Computed values

crystal; symmetry; system; method; remark; result; experiment
SnGeSb₄Te₈; Cm; nanosheet, number of layers: 1; PBE+D3(BJ); -; cleavage energy 0.5 J/m²; -
Co₆TiSi₃Ge₃; P3m1; -; PET-OMat-S (machine-learned potential); -; bulk modulus 185 GPa; -
tetragonal WSi₂(100) surface; I4/mmm; 4.8 Å thin film; PBE; -; surface energy 2.6 J/m²; -
HgPd₂Pt(010) surface; C2/m; 5.8 Å thin film; vdW-DF-C09; doubtful: it includes the strain energy of another functional's geometry; surface energy 2.1 J/m²; -
rock-salt AgCl; -; neutral Cl-site vacancy (VCl), silver-rich, 32 atoms/cell; PET-OMat-S (machine-learned potential); -; defect formation energy 0.4 eV; -
MoTaN₂; P3̄m1; neutral Ta antisite on the Mo site (TaMo) (site 1 of 2), 32-atom supercell, referenced to the pure elements; r2SCAN; doubtful: it includes the strain energy of another functional's geometry; defect formation energy -1.2 eV; -
MgCaO₄; P2₁/c; -; PBEsol; -; mean distance from Ca to its 6 nearest neighbours 2.326 Å; -
CoPtO₂ delafossite(112̄0) surface; -; 7.0 Å thin film; PBEsol; -; "density of states within about 0.2 eV of the Fermi level 0.549 states/eV per atom; spin polarisation near the Fermi level -32.95 %; largest spin moment on one atom 1.451 μB"; -
Ni₂Sr₂SiGe; Pmm2; neutral Ge-site vacancy (VGe), 24-atom supercell, referenced to the pure elements; PBE; doubtful: it includes the strain energy of another functional's geometry; defect formation energy 1.9 eV; -
Al2AsP; Pmc21; -; PBEsol; -; "density 3.066 g/cm³; mean distance to the nearest neighbour 2.391 Å; mean distance from As to its 4 nearest neighbours 2.450 Å; mean distance from P to its 4 nearest neighbours 2.378 Å"; -
Pd₂CaGe₂(100) surface; I4/mmm; 6.5 Å thin film; LDA; doubtful: it includes the strain energy of another functional's geometry; surface energy 1.2 J/m²; -
PtRuRe₂Si₂(100) surface; Pmn2₁; 7.9 Å thin film; RPBE; doubtful: it includes the strain energy of another functional's geometry; surface energy 2.1 J/m²; -
HfSTe; P3m1; neutral Te antisite on the S site (TeS), supercell of 27 atoms; PBE+D3(BJ); -; "mean outward shift of the defect site's first shell of neighbours 0.068 Å; largest shift of a host atom 0.073 Å"; -
Li2Te; -; (111) film, about 11 Å thick, with In for the outermost Li; HSE03; -; ionization potential 4.7 eV; -
NbTa₂N₃; Amm2; -; LAK; -; density of states within about 0.4 eV of the Fermi level 0.040 states/eV per atom; -
orthorhombic GeS; Pnma; sheet, 1 layer; PBE; doubtful: it includes the strain energy of another functional's geometry; energy of formation -0.2 eV per atom; -
CeAgSb2; P4/nmm; (100) surface, 8.7 Å film; PBEsol; -; work function 4.0 eV; -
rock-salt YSb; -; Si substitutional on Sb (SiSb), 1-in-16 replacement; PBE; doubtful: it includes the strain energy of another functional's geometry; substitution energy 1.4 eV; -
orthorhombic WTe₂; -; nanosheet, N = 3 layers; PBE+D3(BJ); -; "mean distance to the nearest neighbour 2.747 Å; height between the outermost atoms 17.88 Å; mean spacing of the layers 6.848 Å"; -
CoPt2Cu; Pmmm; -; PBEsol; -; "density of states within about 0.4 eV of the Fermi level 0.951 states/eV per atom; spin polarisation near the Fermi level -47.29 %; largest spin moment on one atom 1.989 μB; shear modulus (Hill average) 98.84 GPa; Young's modulus (Hill average) 260.5 GPa; Poisson's ratio (Hill average) 0.318"; -
GeSi₃C₃Sn; P3m1; neutral C-site vacancy (VC) (next to 1 Si), supercell of 32 atoms; PBE; -; largest shift of a host atom 0.170 Å; -
hexagonal FeTe; -; -; PBEsol; -; volume 18 Å³ per atom; volume = 17.67 Å³/atom (diffraction)
IrCo; P63/mmc; (10-10) surface, 9.2 Å film; PBE; not the ground state; surface energy 2.3 J/m²; -
alpha-GeSe; Pnma; nanosheet, N = 2 layers; LDA; -; electron affinity 3.8 eV; GeSe (Pnma): electron affinity = 4.27 eV (ionisation energy less the band gap)